ordered In0.375Al0.625Sb [Cm]
functional: PET-OMat-S (machine-learned potential)
bulk modulus B0: 44 GPa

CoCuAl4 [I422]
functional: MACE-MPA-0 (machine-learned potential)
formation energy from the elements: -0.32 eV atom⁻¹

BaCaRu2O6 [Imm2], in the BaSrRu2O6 lattice
functional: DFT (LDA)
density of states N(E) averaged over approximately EF ± 0.2 eV: 0.848 states/eV per atom
spin polarisation near the Fermi level: 9.54 %
maximum local spin moment: 0.426 μ_B

CdMnTe2 [Pmmm], +3.6% shear, axes [010] and [100]
functional: revTPSS
maximum local spin moment: 4.150 μ_B

MgGeN2 [P3m1], +3% uniaxial strain along [0001], other dimensions held
functional: DFT-PBEsol
strain energy Es: 8.815 meV/atom
uniaxial normal stress (compression negative): 7.791 GPa

Cr2Cu2C [P4/mmm]
functional: DFT-r2SCAN
remark: not the ground state; doubtful: the run may have ended in a false, metastable or unconverged electronic or spin state
magnetization M: 1.33 μ_B/atom

PbSi5C5Sn [P3m1], +1.6% biaxial strain in the (0001) plane
functional: rev-vdW-DF2
remark: doubtful
c-axis lattice parameter: 19.40 Å

W3VSi8 [P2/m]
functional: DFT-r2SCAN
formation energy from the elements: -0.33 eV atom⁻¹

Al2GaNP2 [P3m1]
functional: PET-OMAD-S+D3(BJ) (machine-learned potential)
minimum optical phonon frequency ω_min at the Γ point (imaginary modes negative): 78.00 1/cm

RuCo [R-3m]
functional: TPSS
remark: not the ground state
magnetization M: 0.50 μ_B/atom

Pb2ZrNbO6 [I4mm]
functional: MACE-MPA-0 (machine-learned potential)
remark: without LO-TO splitting
ω_max(Γ): 699 1/cm

In2GaAl3N6 [Cm]
functional: DFT-PBEsol
effective mass of electrons: 0.20 m0

ZrIrSi2 [Pmn21]
functional: PET-MAD-S 1.6 (machine-learned potential)
bulk modulus B0: 169 GPa

GaAl2P3 [I-4m2]
functional: PBE0@PBE
calculated energy band gap: 2.96 eV

ordered GeTe0.5Se0.5 [R3m]
functional: PBE0
calculated direct band gap: 1.052 eV

MgS [P63mc], +2% biaxial strain in the (0001) plane
functional: DFT (LDA)
hole effective mass (harmonic mean over directions): 0.628 m0
strain energy Es: 5.240 meV/atom
mean in-plane normal stress in the tension-positive convention: 1.852 GPa

VMo3STe7 [P3m1]
functional: DFT (LDA)
density of states N(E) averaged over approximately EF ± 0.4 eV: 0.326 states/eV per atom
spin polarisation near the Fermi level: -11.39 %
maximum local spin moment: 0.632 μ_B

TaNbC [P2/m], biaxial ε∥ = -1%, (001) plane
functional: DFT-PBEsol
average volume per atom: 13.5 A^3/atom

ordered Ba0.5Sr0.5F2 [P4/nmm], biaxial ε∥ = -0.5%, (001) plane
functional: SevenNet-0 (machine-learned potential)
strain energy Es: 0.336 meV/atom
mean in-plane normal stress in the tension-positive convention: -0.561 GPa

24R-SiC [R3m], +1.5% uniaxial strain along [11-20]
functional: PET-OMat-S (machine-learned potential)
average volume per atom: 10.6 A^3/atom
measured: unstrained SiC (24-layer polytype, R3m): volume 10.37 Å³/atom (diffraction)

SnGeSi10 [Cm], -3% biaxial strain in (100), no Poisson relaxation
functional: AM05
calculated direct band gap: 0.613 eV

Al3P2As [P3m1], in the Ga3P2As lattice
functional: DFT-PBEsol
effective mass of electrons: 0.31 m0

ordered Zr0.25Ti0.75O2 [Pmmm]
functional: DFT-PBEsol
formation energy from the elements: -3.19 eV atom⁻¹

SrCaF4 [P4/nmm]
functional: DFT-PBE
remark: doubtful: it includes the strain energy of another functional's geometry
formation energy from the elements: -3.91 eV atom⁻¹

CaLaTi2O6 [Fm-3m], at a pressure of 1.5 GPa
functional: DFT-PBE
average volume per atom: 12.0 A^3/atom

AlBN2 [P-6m2]
functional: SCAN
remark: doubtful: it includes the strain energy of another functional's geometry
formation energy from the elements: -0.53 eV atom⁻¹

NbMoN2 [P-6m2], at a pressure of 7.5 GPa
functional: DFT-PBEsol
remark: without LO-TO splitting
ω_max(Γ): 606 1/cm

LaNbO4 [P2/c], in the YNbO4 lattice
functional: AM05
calculated direct band gap: 3.633 eV
measured: unstrained LaNbO4 (monoclinic fergusonite, C2/c): band gap 4.35 eV (powder, UV-vis diffuse reflectance)

SrBiO2I [Cmcm], +1% biaxial strain in (010), no Poisson relaxation
functional: DFT-PBEsol
remark: without LO-TO splitting
ω_max(Γ): 513 1/cm

PdMnSi [P-62m]
functional: DFT-PBE
calculated energy band gap: 0.00 eV

ordered Sn0.125Si0.875C [Pm], biaxial ε∥ = +1.5%, (001) plane
functional: DFT-PBE
hole effective mass (harmonic mean over directions): 0.673 m0
strain energy Es: 7.798 meV/atom
mean in-plane normal stress in the tension-positive convention: 7.342 GPa

VRuN2 [P-6]
functional: MACE-MPA-0 (machine-learned potential)
remark: without LO-TO splitting
ω_max(Γ): 447 1/cm